Calculated properties

crystal, symmetry, case, measured, theory, result
Zn4Ga2Te5, I41/amd, "gap: HSE06, wavelength: 918, thickness: 500", -, r2SCAN+rVV10 with independent particles and HSE06's gap, absorption coefficient at 918 nm 0.51 per μm; limiting solar efficiency of a film 500 nm thick 14.1 %; electronic permittivity by independent particles 8.90
Li₅Au₃Ti₄O₁₂ (lithium gold titanium oxide), C2/m, -, -, HSE, theoretical band gap 1.94 eV
BaMgPbSb (barium magnesium lead antimonide), P3̄m1, -, -, optB86b-vdW, formation energy -0.70 eV/atom
Al3Ge2Sb3, R3m, temperature: 300, -, Boltzmann equation in the hybrid HSE06, "mean lattice thermal conductivity at 300 K by the Boltzmann equation in HSE06 30.01 W/(m K); lattice thermal conductivity in its worst direction at 300 K by the Boltzmann equation in HSE06 25.51 W/(m K); ratio of the best direction's lattice thermal conductivity to the worst's at 300 K by the Boltzmann equation in HSE06 1.26; mean width of the phonons, as a share of their frequency, in HSE06 at 300 K 0.3 %; share of the lattice thermal conductivity that is tunnelling between modes at 300 K by the Boltzmann equation in HSE06 0.74 %"
GeVF₈, Pmna, -, -, r2SCAN+U+rVV10, density 3.87 g/cm³; energy above competing phases 10 meV/atom
intermetallic TaMo₃, P4/nmm, (113) slab, -, r²SCAN, surface energy 3.33 J/m2
τ-MnAl, P4/mmm, -, "MnAl (L1_0, P4/mmm): saturation magnetisation 0.704 T; MnAl (τ, P4/mmm): ordered moment 1.94 μB (for Mn)", r²SCAN, largest atomic moment 3.16 μB; magnetisation 0.00 T; size of the spin polarisation at Fermi level 0.00 %; lead of parallel spins over the best other order -48 meV per magnetic atom
HgWS₂ (mercury tungsten sulfide), R3m, -, -, r2SCAN+rVV10, density 9.19 g/cm³; cohesive energy 4.48 eV/atom
V₆CoSi (vanadium cobalt silicide), Pm3̄, -, -, r²SCAN, volume 12.6 Å³/atom
CsGeH₃, R3m, -, -, r2SCAN+rVV10, formation energy -0.21 eV/atom
GaAlI₄ (gallium aluminum iodide), Pnna, -, -, r²SCAN, volume 42.0 Å³/atom
monoclinic nickel diphosphide, C2/c, -, "band gap 0.5 eV (monoclinic, polycrystal, thermal gap extrapolated to 0 K, resistivity vs temperature)", HSE, theoretical least direct gap 1.50 eV
Ga₂O₂NCl₅, P1̄, -, -, r2SCAN+rVV10, net magnetic moment 0.00 μB/atom
lithium aluminum disulfide, P4̄m2, -, -, DD-RSH-CAM, theoretical band gap 5.30 eV
TlGaAl₂As₄ (thallium gallium aluminum arsenide), Pmn2₁, -, -, r2SCAN+rVV10, shear modulus 38 GPa; Young's modulus 95 GPa
Cs₂SiTe₃, C2/m, (201̄) slab, -, r2SCAN+rVV10, surface energy 0.21 J/m2
NaAlTe2, I4/mcm, -, -, r2SCAN+rVV10, net magnetic moment 0.00 μB/atom
GaO(NO₃), Pca2₁, (010) slab, -, r2SCAN+rVV10, surface energy 0.12 J/m2
cubic strontium cobaltate, -, -, -, r²SCAN, ratio of the second-greatest to the greatest of the three principal plasma energies 1; share of sunlight that a flat surface absorbs 42 %; transmittance of daylight through a film 200 nm thick 0.00 %; plasmonic quality −ε1/ε2 at 555 nm 0.95; reflectance at 555 nm 56 %; contrast of the reflectance between polarisations at 555 nm 0 points
BaSrPH, P21/c, -, -, r²SCAN, electronic permittivity by r2SCAN 6.55
YRhN₂ (yttrium rhodium nitride), R3̄m, -, -, r²SCAN, formation energy -0.86 eV/atom
Sc₆Os₆Ge₃SiB₂, P6̄, -, -, "Meep, on r2SCAN", wire-grid extinction ratio at 365 nm 50.2 dB; wire-grid transmittance at 365 nm 60 %
Tl₄CaTe₇ (thallium calcium telluride), P4/mbm, nonmagnetic calculation, -, r2SCAN+rVV10, density 7.62 g/cm³; cohesive energy 2.86 eV/atom
marcasite-type osmium diantimonide, -, -, volume 20.95 Å³/atom (diffraction), "a learned potential, at 300 K with vibrations, on a structure that the potential relaxed and DFT didn't", volume at 300 K with vibrations by a learned potential 21.32 Å³ per atom
Ag₄Mn₃O₈ (silver manganese oxide), P4₁2₁2, temperature: 300, -, GGA-PBEsol, share of the heat-carrying phonons' scattering that is by four-phonon collisions at 300 K by the Boltzmann equation in PBEsol 11.4 %; free path beyond which half of the heat is carried at 300 K by the Boltzmann equation in PBEsol 1.2 nm
orthorhombic antiperovskite Ba₃SiO, -, -, -, r2SCAN+rVV10, formation energy -1.45 eV/atom
BaIr₂As₂ (barium iridium arsenide), I4/mmm, -, -, r²SCAN, net magnetic moment 0.00 μB/atom
MnTi₃Cl₈ (manganese titanium chloride), P3̄m1, -, -, r2SCAN+U+rVV10, bulk modulus 22 GPa
Cs₂HgZn₂GeTe₆, C2/c, (001) slab, -, r²SCAN, surface energy 0.15 J/m2
IrSi₂ (iridium silicide), Fm3̄m, -, -, r²SCAN, root-mean-square Fermi velocity 8.88 10⁵ m/s; plasma frequency along a 6.54 eV; plasma frequency along b 6.54 eV; plasma frequency along c 6.54 eV
La₂Ti₄O₁₁ (lanthanum titanium oxide), P2₁, -, -, HSE, theoretical least direct gap 3.90 eV; theoretical band gap with spin-orbit coupling 3.85 eV
diantimony pentasulfide, P2₁, -, -, r2SCAN+rVV10, formation energy -0.16 eV/atom